Calculated properties

| crystal | symmetry | case | functional | remark | highest optical phonon frequency at Γ [cm⁻¹] | experimental value |
|---|---|---|---|---|---|---|
| Y2GeSiO7 | Cm, No. 8 | - | GGA-PBE | without LO-TO splitting | 985 | - |
| Sn2NiLi | P-3m1, No. 164 | - | GGA-PBEsol | without LO-TO splitting | 355 | - |
| ordered Zr0.75Ti0.25Se2 | Amm2, No. 38 | - | SevenNet-0 (machine-learned potential) | without LO-TO splitting | 265 | - |
| SnGeSi4N8 | R3m, No. 160 | - | GFN1-xTB (tight binding) | without LO-TO splitting | 747 | - |
| ZnCd2SeTe2 | P3m1, No. 156 | - | GGA-PBE | without LO-TO splitting | 200 | - |
| GeBi2Se2Te2 | Imm2, No. 44 | - | PET-OMat-S (machine-learned potential) | without LO-TO splitting | 184 | - |
| GeHf2O6 | C222, No. 21 | +1.5% biaxial strain in the (100) plane | GGA-PBE | without LO-TO splitting | 946 | - |
| MgSnN2 | R3m | +3% biaxial strain in the (11-20) plane, other dimensions held | PET-MAD-S 1.6 (machine-learned potential) | without LO-TO splitting | 661 | - |
| InAs | - | -3% biaxial strain in the (001) plane, other dimensions held | SevenNet-l3i5+D3(BJ) (machine-learned potential) | without LO-TO splitting | 215 | unstrained InAs (zinc blende, F-43m): highest zone-centre phonon = 218.7 cm⁻¹ (300 K, micro-Raman backscattering) |
| SrAlSi | P-6m2 | - | r²SCAN | without LO-TO splitting | 435 | - |
| AuNa2 | I4/mcm, No. 140 | - | GGA-PBE | without LO-TO splitting | 168 | - |
| Cd2CaAs2 | P-3m1, No. 164 | - | PBEsol+D3(BJ) | without LO-TO splitting | 199 | - |
| rock-salt SnTe | Fm-3m | -1% biaxial strain in the (001) plane | GGA-PBEsol | without LO-TO splitting | 49 | unstrained SnTe (rock salt, Fm-3m): zone-centre TO phonon = 3.2 meV (4 K) |
| PtW2 | Fm-3m, No. 225 | - | EAM (force field) | without LO-TO splitting | 168 | - |
| ordered In0.5Al0.5N | P3m1, No. 156 | at 1.5 GPa | GGA-PBEsol | without LO-TO splitting | 716 | - |
| TlSr2AsI2 | P-6m2, No. 187 | +2.25% biaxial strain in the (0001) plane, other dimensions held | GGA-PBE | without LO-TO splitting | 157 | - |
| TiZrSn2O6 | P4mm, No. 99 | - | MACE-MPA-0 (machine-learned potential) | doubtful: it relaxed to a cell whose proportions differ from the given one's by over 8%; without LO-TO splitting | 808 | - |
| InP | - | - | GGA-PBE | without LO-TO splitting | 285 | highest zone-centre phonon = 305 cm⁻¹ (zinc blende, single crystal, 300 K, Raman scattering) |
| Ta3VO10 | Amm2 | +3% shear strain between [001] and [100] | GGA-PBEsol | without LO-TO splitting | 1015 | - |
| ordered Ga0.5Al0.5Sb | P-4m2, No. 115 | - | DFT-LDA | without LO-TO splitting | 334 | - |
| LaScO3 | P3m1 | - | MACE-MPA-0 (machine-learned potential) | without LO-TO splitting | 560 | - |
| wurtzite CdTe | - | - | GGA-PBEsol | without LO-TO splitting | 145 | CdTe (F-43m): highest zone-centre phonon = 141 cm⁻¹ (Raman scattering) |
| marcasite RuP2 | - | - | CHGNet 0.3.0 (machine-learned potential) | without LO-TO splitting | 302 | - |
| B2NP | P3m1 | - | PET-OMat-S (machine-learned potential) | without LO-TO splitting | 959 | - |